Calculated properties

With DFT (PBEsol), we obtain for Na2LiCoH6 (Fm-3m) an atomic volume of 8.5 Å3/atom.

Calculations on ScTiCoZn (P4mm) with r2SCAN meta-GGA yield an atomic volume of 15.7 Å3/atom.

With r2SCAN meta-GGA, we obtain for HfZr₅C₃N₃ (Cm) (-1.2% biaxial strain in the (001) plane) an atomic volume of 12.3 Å3/atom.

Calculations on wurtzite ZnS with HSE06 hybrid DFT yield an atomic volume of 20.0 Å3/atom. Experiment gives it a volume of 19.81 Å³/atom (diffraction).

With DFT (PBEsol), we obtain for SbAl4PAs4 (Imm2) an atomic volume of 24.2 Å3/atom.

Calculations on PtCoAl (C2/m) with EAM (force field) yield an atomic volume of 13.7 Å3/atom.

With SevenNet-l3i5 (machine-learned potential), we obtain for InCu₇O₄ (C2/m) (remark: doubtful: it relaxed to a cell whose proportions differ from the given one's by over 8%) an atomic volume of 13.7 Å3/atom.

With HSE06 hybrid DFT, we obtain for palmierite-type Sr₃V₂O₈ an atomic volume of 14.2 Å3/atom. Experiment gives it a volume of 14.10 Å³/atom (diffraction).

With DFT (PBEsol), we obtain for ZrPd₂Al (P6₃/mmc) an atomic volume of 16.8 Å3/atom.

Calculations on BaScAgSe₃ (P2₁/m) (+1.6% biaxial strain in the (001) plane) with PET-OMat-S (machine-learned potential) yield an atomic volume of 27.0 Å3/atom.

With r2SCAN+rVV10, we obtain for C₁₂H₃₆Cl₁₂O₆S₆Tc₃ (P1̄) an atomic volume of 13.2 Å3/atom.

Calculations on L10 PtFe (P4/mmm) (+1.6% biaxial strain in the (001) plane) with optB88-vdW (remark: not the ground state) yield an atomic volume of 14.2 Å3/atom. Measurements on unstrained PtFe (P4/mmm) find a volume of 13.80 Å³/atom (diffraction).

Calculations on Sb₃GaS₄Te₂ (Cm) with r2SCAN meta-GGA yield an atomic volume of 34.1 Å3/atom.

With DFT (PBEsol), we obtain for SnGe₂C₂ (Imm2) an atomic volume of 15.9 Å3/atom.

With r2SCAN meta-GGA, we obtain for CeLi₂Zn₃ (P6/mmm) an atomic volume of 17.4 Å3/atom.

Calculations on C2H7NS (Cc) with rVV10 yield an atomic volume of 9.4 Å3/atom. In experiments on C2H7NS (Cc), the volume is 9.54 Å³/atom (193 K, diffraction).

With PET-OMat-S (machine-learned potential), we obtain for Ta₃Nb₂C₅ (Immm) an atomic volume of 11.3 Å3/atom.

With PET-OMat-S (machine-learned potential), we obtain for Nb₃V₅Pt (Imm2) an atomic volume of 15.3 Å3/atom.

With DFT-LDA, we obtain for Heusler MnCo₂Sn an atomic volume of 12.4 Å3/atom. Experiment gives it a volume of 13.57 Å³/atom (diffraction).

Calculations on Co2AgS4 (Fd-3m) (at 7.5 GPa) with PET-OMAD-S (machine-learned potential) yield an atomic volume of 14.9 Å3/atom.

Calculations on Ag₂CdZn₃Ga₂S₈ (P1) (at 4 GPa) with SevenNet-l3i5+D3(BJ) (machine-learned potential) yield an atomic volume of 20.0 Å3/atom.

With MACE-MPA-0 (machine-learned potential), we obtain for LiYbSi (P-6m2) an atomic volume of 20.5 Å3/atom.

With r2SCAN+D3(BJ), we obtain for triclinic rubrene (C42H28) (P-1) (remark: doubtful: the cell isn't fully relaxed) an atomic volume of 9.3 Å3/atom. As measured, it has a volume of 9.76 Å³/atom (173 K, diffraction).

With r2SCAN meta-GGA, we obtain for ScPd₂Sb (Immm) an atomic volume of 17.7 Å3/atom.